DFT results

| compound | space group | system | method | remark | result | measured |
|---|---|---|---|---|---|---|
| AgAlS2 | P3m1 | Ca substituting for Ag, 11.1% Ca | r²SCAN | - | calculated widest gap near the Fermi level 1.754 eV; calculated gap between filled and empty levels 0.000 eV | undoped AgAlS2 (I-42d): band gap 3.13 eV (single crystal, room-temperature gap) |
| Hf<sub>4</sub>InC<sub>2</sub>Sb | P-6m2 | (11-20) facet, 8.3 Å film | r²SCAN | - | mean distance to the nearest neighbour 2.390 Å; distance between the film's outermost nuclei 7.809 Å; shortest distance between two atoms 2.137 Å | - |
| strontium zinc platinum oxide (Sr<sub>3</sub>ZnPtO<sub>6</sub>) | R-3c | Cd substituting for Zn (Cd<sub>Zn</sub>), 1 in 4 | MACE-MPA-0 (machine-learned potential) | - | substitution energy 0.66 eV | - |
| thallium zinc chloride (TlZnCl<sub>3</sub>) | Cc | Te substituting for Cl (Te<sub>Cl</sub>) (site 2 of 3), 1 in 18 | DFT-LDA | - | net spin moment of the cell 1 μB; largest spin moment on one atom 0.754 μB | - |
| hafnium gold sulfide (Hf<sub>4</sub>AuS<sub>8</sub>) | I-4m2 | neutral Au self-interstitial (Au<sub>i</sub>), 26-atom cell | r²SCAN | - | largest shift of a host atom 0.073 Å | - |
| BaCu<sub>2</sub>Al<sub>3</sub> intermetallic | Cmcm | - | AM05 | - | density of states within about 0.4 eV of the Fermi level 0.293 states/eV per atom | - |
| RuPt12Pd3 | P4/mmm | Ga substituting for Pt (site 3 of 5), 1 in 24 | GGA-PBEsol | - | lattice constant a 3.890 Å; lattice constant c 15.62 Å; mean distance from the doped site to its 12 nearest neighbours 2.751 Å; change in volume per atom -0.208 % | - |
| bismuth iron oxide (BiFeO<sub>3</sub>) | R-3 | Sb substituting for Bi (Sb<sub>Bi</sub>), 1 in 8 | r²SCAN | - | net spin moment of the cell 0.002 μB; largest spin moment on one atom 4.070 μB | - |
| Pd<sub>5</sub>Ag<sub>4</sub> intermetallic | I4/mmm | neutral Ag vacancy defect (Vac<sub>Ag</sub>), 27-atom cell | r²SCAN | - | density of states within about 0.4 eV of the Fermi level 0.665 states/eV per atom | - |
| Cu<sub>3</sub>AsS<sub>4</sub> | P-43m | neutral Cl interstitial defect (Cl<sub>i</sub>), 32-atom cell, from the pure elements | HSE | doubtful: it includes the strain energy of another functional's geometry | defect formation energy 1.56 eV | - |
| fluorite-type PtIn<sub>2</sub> | - | Ga substituting for In (Ga<sub>In</sub>), 6.25% Ga | r²SCAN | - | lattice constant a 6.378 Å; mean distance from the doped site to its 4 nearest neighbours 2.681 Å; change in volume per atom -1.200 % | - |
| Zr<sub>2</sub>PtGa<sub>3</sub> intermetallic | P6<sub>3</sub>/mmc | neutral Zr vacancy defect (Vac<sub>Zr</sub>), 36-atom cell | N12 | - | density of states within about 0.4 eV of the Fermi level 0.723 states/eV per atom | - |
| Pd<sub>2</sub>AuSn intermetallic | P4/mmm | Ga substituting for Sn (Ga<sub>Sn</sub>), 1 in 8 | r²SCAN | - | substitution energy -0.31 eV | - |
| Mg<sub>4</sub>AgGa<sub>5</sub> intermetallic | P4/mmm | (1 0 1) facet, 6.0 Å film | DFT-LDA | doubtful: the cells may differ in a second way, such as a distortion that only some of them made, so their differences needn't come from the stated change | work function 4.20 eV | - |
| magnesium cadmium sulfide (Mg<sub>3</sub>CdS<sub>4</sub>) | P-43m | Se substituting for S (Se<sub>S</sub>), 1 in 16 | DD-r2SCANH | - | calculated widest gap near the Fermi level 4.583 eV; calculated gap between filled and empty levels 4.583 eV | - |
| titanium selenide (Ti<sub>3</sub>Se<sub>4</sub>) | P6<sub>3</sub>/m | Ge substituting for Ti (Ge<sub>Ti</sub>), 1 in 12 | HSE12 | - | density of states within about 0.4 eV of the Fermi level 0.286 states/eV per atom | - |
| TiRh6Al5 | Cmmm | neutral Al vacancy (site 1 of 3), 36-atom cell, from the pure elements | r2SCAN-L | doubtful: it includes the strain energy of another functional's geometry | defect formation energy 1.75 eV | - |
| WC-type NbN | P-6m2 | Pt substituting for Nb (Pt<sub>Nb</sub>), 1 in 18 | PET-MAD-S 1.6 (machine-learned potential) | - | substitution energy 5.24 eV | - |
| Ge<sub>2</sub>SSe | Cm | neutral S on the Se site (S<sub>Se</sub>) (site 2 of 4), 48-atom cell, from the pure elements | GGA-PBEsol | - | defect formation energy -0.08 eV | - |
| Zn<sub>3</sub>SSe<sub>2</sub> | Cm | neutral Se vacancy defect (Vac<sub>Se</sub>) (site 4 of 4), 36-atom cell, from the pure elements | PET-MAD-S 1.6 (machine-learned potential) | - | defect formation energy 3.73 eV | - |
| Mg<sub>3</sub>Cd<sub>3</sub>S<sub>4</sub>Te<sub>2</sub> | P3m1 | Bi substituting for Te (Bi<sub>Te</sub>) (next to 1 Cd and 3 Mg), 1 in 8 | HSE | doubtful: the run may have ended in a false, metastable or unconverged electronic or spin state | calculated widest gap near the Fermi level 0.447 eV; calculated gap between filled and empty levels 0.000 eV; net spin moment of the cell 0.000 μB; largest spin moment on one atom 0.000 μB | - |
| titanium indium nitride (Ti<sub>3</sub>InN) | C2/m | (1 0 0) facet, 4.4 Å film | WC | - | work function 3.57 eV | - |
| MgSbSe<sub>2</sub>Br | - | thin film exposing the (110) face, about 11 Å thick (on the ordered crystal's own axes), with I for the outermost Br | HSE | - | calculated band gap 2.26 eV | - |
| ScMoO2 | R-3m | (11-20) surface, 9.1 Å film | vdW-DF-cx | doubtful: it includes the strain energy of another functional's geometry | surface energy 0.89 J/m² | - |
| calcium mercury oxide (CaHgO<sub>2</sub>) | P6<sub>3</sub>/mmc | (11-20) facet, 5.3 Å film | GGA-PBEsol | - | calculated band gap 2.17 eV | - |
| La<sub>4</sub>GePTe<sub>2</sub> | P2/m | Se substituting for P (Se<sub>P</sub>), 1 in 4 | r2SCAN+SOC | - | density of states within about 0.4 eV of the Fermi level 0.354 states/eV per atom | - |
| Pd3Cu7 | C2/m | - | r²SCAN | - | lattice constant a 13.30 Å; lattice constant b 3.739 Å; lattice constant c 5.197 Å; density 10.09 g/cm³; mean distance to the nearest neighbour 2.559 Å; β of the conventional cell 103.3 ° | - |
| NaInSeTe | Cc | - | DD-RSH-CAM | - | calculated widest gap near the Fermi level 2.708 eV; calculated gap between filled and empty levels 2.708 eV | - |
| hafnium tantalum carbide (HfTaC<sub>2</sub>) | R-3m | Zr substituting for Hf (Zr<sub>Hf</sub>), 1 in 7 | r²SCAN | - | density of states within about 0.4 eV of the Fermi level 0.258 states/eV per atom | - |
| strontium gold tin germanide (Sr<sub>2</sub>Au<sub>3</sub>Sn<sub>4</sub>Ge) | P-4m2 | neutral Sn self-interstitial (Sn<sub>i</sub>), 30-atom cell, from the pure elements | HSE | doubtful: it includes the strain energy of another functional's geometry | defect formation energy 3.04 eV | - |
| magnesium molybdenum oxide (Mg<sub>3</sub>MoO<sub>6</sub>) | R3 | Sb substituting for Mg (Sb<sub>Mg</sub>) (site 1 of 3), 1 in 21 | r2SCAN+D3(BJ)-ATM | - | net spin moment of the cell 3 μB; largest spin moment on one atom 0.539 μB | - |
| rubidium silver telluride (RbAg<sub>3</sub>Te<sub>2</sub>) | C2/m | - | HISS | - | bulk modulus 10 GPa | - |